{"compound": "B6O", "space_group": "R-3m", "method": "MS2", "volume [Å³ per atom]": 7, "measured": "volume 7.37 Å³/atom (diffraction)"}
{"compound": "B1 NbC", "method": "optB86b-vdW", "remark": "the same as without the splitting, since it is a metal in optB86b-vdW", "highest phonon at Γ with LO-TO splitting [cm⁻¹]": 530}